r2SCAN+D3 run on TbPO4 in I4_1/amd, tetragonal finished: electronic part of the relative permittivity (ε_el) = 3.14
PBE+U run on o-MnTbO3 finished: electronic part of the relative permittivity (ε_el) = 6.31; vs measured: electronic permittivity 5.37 (orthorhombic distorted perovskite, single crystal, along b, infrared reflectivity)
PBE0 run on Mo3K2O10 in C2/c, monoclinic finished: electronic part of the relative permittivity (ε_el) = 2.85
revPBE+D3 run on zinc-blende BN finished: electronic part of the relative permittivity (ε_el) = 4.60; vs measured: electronic permittivity 4.5 (zincblende)